DFT results

Compound	Symmetry	Case	measured	Method	Remark	ρ(300 K) [μΩ cm]
B1 ScSb	-	-	-	r²SCAN	-	16.6
Au	Fm-3m	-1.5% biaxial strain in the (110) plane	unstrained Au (fcc, Fm-3m): resistivity 2.3 μΩ cm (293 K)	PBEsol	-	2.3
rocksalt HfC	-	uniaxially strained by +3% along [001]	unstrained HfC (rock salt, Fm-3m): resistivity 45 μΩ cm	PBEsol	-	15.0
CsCl-type RuSc	-	-	-	r²SCAN	-	6.7
rocksalt TaC	-	+0.5% equibiaxial strain in (001)	unstrained TaC (fcc, Fm-3m): resistivity 30 μΩ cm (pyrolytic deposit)	r²SCAN	-	21.1
rock-salt TiC	Fm-3m	+0.8% biaxial strain in the (110) plane	unstrained TiC (Fm-3m): resistivity 50 μΩ cm (293 K, density 4.5 g/cm3)	PBEsol	-	12.9
fcc Cu	-	uniaxially strained by +1% along [111]	unstrained Cu (Fm-3m): resistivity 1.72 μΩ cm (OFHC copper)	r²SCAN	-	1.7
rhombohedral Sb	-	-2% equibiaxial strain in (10-10)	unstrained Sb (R-3m): resistivity 41.7 μΩ cm (293 K, handbook value)	PBEsol	doubtful	22.4
ZrAlC2	R-3m	-	-	PBEsol	-	19.3
fluorite-type LuH2	-	(001) in-plane biaxial strain of +2.25%, no out-of-plane cell relaxation	unstrained LuH2 (cubic fluorite, Fm-3m): resistivity 9.3 μΩ cm (295 K, four-probe resistivity)	PBEsol	-	13.0
AlRhTaTi	P4mm	-	-	PBEsol	-	41.2
V	Im-3m	+1% equibiaxial strain in (001)	unstrained V (bcc, Im-3m): resistivity 19 μΩ cm (293 K)	PBEsol	doubtful	24.9